InSr2Ba (#139); r²SCAN+SOC; volume: 47 Å³ per atom
BiCa4S2I (#139); PET-OMat-S (machine-learned potential); volume: 29 Å³ per atom
RhNb3 (#225); DFT-PBEsol; volume: 16 Å³ per atom [expt.: RhNb3 (Pm-3n): volume 16.73 Å³/atom (diffraction)]
SnLi2K2Te4 (#21); r²SCAN+D3(BJ)-ATM; volume: 34 Å³ per atom
AlGa2BN4 (#111), +1.5% equibiaxial strain in (001); DFT-PBEsol; volume: 10 Å³ per atom
SbScO3 (#160); DFT-PBEsol; volume: 15 Å³ per atom
RuCuTi2 (Fm-3m); DFT (LDA); volume: 14 Å³ per atom
SnAgSb (#216), +0.75% [001] uniaxial strain; DFT-r2SCAN; volume: 26 Å³ per atom
TlInCd2F4Cl2 (I4mm), at 1 GPa; DFT-r2SCAN; volume: 21 Å³ per atom
MgScCo4 (F-43m); DFT-r2SCAN; volume: 13 Å³ per atom
CdSn4Se5 (I4/m); DFT (LDA); volume: 25 Å³ per atom
SnPd3 (#59); DFT-r2SCAN; volume: 16 Å³ per atom [expt.: SnPd3 (Pm-3m): volume 15.71 Å³/atom (diffraction)]
WHfGe2Si2 (#99); MS-PBEl; volume: 15 Å³ per atom
HfNi2Si2 (I4/mmm), at 10 GPa; DFT-r2SCAN; volume: 13 Å³ per atom
K2ScSbTe3S (Pm), -1.2% uniaxial strain along [001]; MACE-MPA-0 (machine-learned potential); volume: 32 Å³ per atom
SrPo (#225); DFT-r2SCAN; volume: 40 Å³ per atom [expt.: volume 39.23 Å³/atom (diffraction)]
HfK2Cl4Br2 (#87); optB88-vdW; volume: 29 Å³ per atom
Mn2Co3Al (Cmmm), +1.5% biaxial strain in the (100) plane; DFT-PBEsol; volume: 11 Å³ per atom
Al2Co3V (#123); DFT-HSE06; volume: 12 Å³ per atom
FeB (Cmcm), +1.2% biaxial strain in the (001) plane; MACE-MPA-0 (machine-learned potential); volume: 8 Å³ per atom [expt.: unstrained FeB (Pnma): volume 8.23 Å³/atom (300 K, diffraction)]
Ta2Sc (#227); DFT (LDA); volume: 19 Å³ per atom
MgSiN2 (#166); DFT-PBEsol; volume: 13 Å³ per atom
Au2CdSiTe4 (I-4); DFT-r2SCAN; volume: 31 Å³ per atom
InGa3PBi3 (#156); r²SCAN+SOC; volume: 31 Å³ per atom